First-principles data

When rhombohedral SnSb2Te4 (R-3m) ([1-100] axis strained uniaxially by -1.5%) is calculated with r2SCAN+rVV10, the mean transverse strain is 0.523 %.

When trigonal BaIrAsO6 (P312) is calculated with SOGGA, the shear modulus (Hill average) is 42.11 GPa, the Young's modulus (Hill average) is 111.7 GPa, the elastic constant C11 is 220.9 GPa, the elastic constant C12 is 118.4 GPa, the elastic constant C13 is 59.11 GPa and the elastic constant C33 is 123.3 GPa.

When trigonal NaLiMgTe2 (P3m1) is calculated with DFT (PBEsol), the bulk modulus is 25 GPa.

We ran mBEEF on cubic CaIn3Pd4 (Im-3m) and found that its density of states within about 0.4 eV of the Fermi level is 0.404 states/eV per atom.

When Sr3Ca3SiS8 (R-3m) is calculated with DFT (PBEsol) (remark: doubtful), the mean electronic relative permittivity is 5.007 and the long-wavelength refractive index (mean over directions) is 2.238.

We ran optB88-vdW on WC (Fm-3m) (on the lattice of TiC) and found that its computed band gap is 0.00 eV. Measurements on unstrained WC (cubic, Fm-3m) find a band gap of 0 eV (a metal, no gap).

When cubic Mg4ZnCd3In4 (P-43m) is calculated with HSEsol, the density of states within about 0.4 eV of the Fermi level is 0.321 states/eV per atom.

When tetragonal MgLiN (P42/mmc) is calculated with revTPSS, the formation energy is -0.54 eV per atom.

When MgCd2STe2 (C2) is calculated with r2SCAN meta-GGA (remark: doubtful), the electron effective mass is 0.12 electron masses.

We ran MACE-MPA-0 (machine-learned potential) on hexagonal PdNiP (P-62m) and found that its volume is 12.7 Å³ per atom.

We ran BLYP on tetragonal CaZn3O4 (P-4m2) and found that its electron effective mass is 0.25 electron masses.

When cubic VWNbRu (F-43m) is calculated with DFT-LDA, the bulk modulus is 275 GPa.

When cubic LiHfPtGa (F-43m) is calculated with DFT-LDA, the electron effective mass is 1.84 electron masses.

When tetragonal WRh (P4/nmm) is calculated with DFT (PBEsol), the density of states within about 0.2 eV of the Fermi level is 0.861 states/eV per atom, the shear modulus (Hill average) is 113.8 GPa, the Young's modulus (Hill average) is 304.1 GPa, the elastic constant C11 is 412.3 GPa, the elastic constant C12 is 293.4 GPa and the elastic constant C13 is 246.6 GPa.

When hexagonal MoAlB4 (P6/mmm) ([1-100] axis strained uniaxially by -0.8%) is calculated with DFT (PBEsol), the lowest optical phonon at the zone centre (negative if imaginary) is 140.5 cm⁻¹.

We ran PET-MAD-S 1.6 (machine-learned potential) on Ti2W5 (R-3m) and found that its volume is 16.0 Å³ per atom.

We ran optB88-vdW on tetragonal LaOsSi3 (I4mm) ((001)-plane biaxial strain: -3%) (remark: without LO-TO splitting) and found that its highest zone-center phonon is 409 cm⁻¹.

When orthorhombic TiNiPd2 (F222) is calculated with RPA@r2SCAN, the energy of mixing from TiPd3 and TiNi3 in the I4/mmm structure is 5.430 meV/atom.

When rhombohedral NiCoGe2Si2 (R3m) is calculated with DFT (PBEsol), the bulk modulus is 151 GPa.

When orthorhombic TaMo5 (Cmmm) is calculated with r2SCAN meta-GGA, the density of states within about 0.2 eV of the Fermi level is 0.478 states/eV per atom, the Drude plasma energy (mean over directions) is 6.968 eV and the resistivity times mean free path, ρλ (mean over directions) is 8.527 10⁻¹⁶ Ω m².

When tetragonal V5Mo3 (P4/mmm) is calculated with r2SCAN+SOC, the volume is 14.0 Å³ per atom.

We ran HSE06 hybrid DFT on orthorhombic MgZrTiO5 (Cmc21) (at a pressure of 4 GPa) and found that its computed smallest direct gap is 5.157 eV.

We ran rMS-RPBEl on HfGeO4 (Cmmm) and found that its volume is 11.2 Å³ per atom. In the lab, HfGeO4 (I41/a) shows a volume of 10.34 Å³/atom (diffraction).

When tetragonal CaCuN (P42/mmc) is calculated with r2SCANh, the computed band gap is 1.23 eV.